Computed values

Crystal, Space group, Functional, Volume [Å³/atom], experimental value
orthorhombic Ti3Si4, Cmcm, DFT-PBEsol, 14, -
orthorhombic CuY2O4, Cmce, DFT (r2SCAN), 12, -
tetragonal Cd3RuTm4, P4/mmm, DFT (r2SCAN), 23, -
rhombohedral VY3O6, R-3, r2SCAN+U, 14, -
orthorhombic AlFeMn, Pmmm, DFT (r2SCAN), 13, -
orthorhombic Fe4CeNaAs4, Cmmm, DFT (r2SCAN), 19, -
orthorhombic Cs2GeTe4, Pnma, r2SCAN+rVV10, 40, -
tetragonal FeRbF4, P4/mmm, r2SCAN+U, 16, FeRbF4 (Pbcm): volume = 15.10 Å³/atom (diffraction)
monoclinic PtGeBi, P2/m, DFT (r2SCAN), 23, -
trigonal NbGa3Ca3Si2O14, P321, hybrid DFT (HSE06), 12, -
cubic MgB12, Fm-3m, r2SCAN+rVV10, 8, -
orthorhombic W2Nb2Ta, Cmcm, r2SCAN+rVV10, 17, -